Computed values

r²SCAN run on orthorhombic Ag₁₂Sn₃Sb (Pmm2) finished: lattice constant a = 4.804 Å, lattice constant b = 6.065 Å, lattice constant c = 10.43 Å
GGA-PBEsol run on Ga5P2As2Sb (Imm2), (100) surface, 6.0 Å film finished: surface energy = 0.74 J/m2
PBEsol+D3(BJ) run on orthorhombic BaAg₂SnS₄ (I222), (001) surface plane, 4.2 Å slab finished: electron affinity = 3.74 eV
GGA-PBE run on orthorhombic CoNi₃B₂ (Fmm2), (110) surface plane, 3.6 Å slab finished: mean distance to the nearest neighbour = 1.944 Å, distance between the film's outermost nuclei = 2.604 Å, shortest distance between two atoms = 1.849 Å
GGA-PBEsol run on TaWCo6 (P-6m2), neutral N interstitial, 24-atom cell finished: density of states within about 0.4 eV of the Fermi level = 0.887 states/eV per atom, spin polarisation near the Fermi level = -5.24 %, net spin moment of the cell = 3.794 μB, largest spin moment on one atom = 0.294 μB
MACE-MPA-0 (machine-learned potential) run on cubic S (elemental sulfur) (Pm-3m) finished: volume = 17.3 Å³/atom; vs measured: S (Fddd): volume = 25.78 Å³/atom (diffraction)
GGA-PBE run on delta′-Ti2N (I41/amd), (110) surface, 5.9 Å film finished: density of states within about 0.2 eV of the Fermi level = 1.033 states/eV per atom
WC run on hexagonal close-packed nickel finished: net magnetic moment = 0.61 μB/atom; vs measured: Ni (Fm-3m): saturation moment per atom = 0.62 μB (0 K)
PBE+U run on rutile VO2 (P42/mnm) finished: density of states within about 0.2 eV of the Fermi level = 0.668 states/eV per atom, spin polarisation near the Fermi level = 100 %, largest spin moment on one atom = 1.197 μB
r²SCAN run on SiO2 (P3121), neutral O interstitial, 27-atom cell finished: calculated widest gap near the Fermi level = 5.768 eV, calculated gap between filled and empty levels = 5.768 eV; vs measured: undoped SiO2 (quartz, P3121): band gap = 9.0 eV (approximate)
GGA-PBEsol run on SnSb (I-4m2), (100) surface, 5.9 Å film finished: density of states within about 0.2 eV of the Fermi level = 0.483 states/eV per atom
WC run on 6H-carborundum (P6₃mc), neutral carbon on the silicon site (site 2 of 3), C-rich limit, 48-atom supercell (remark: doubtful: it includes the strain energy of another functional's geometry) finished: formation energy = 2.89 eV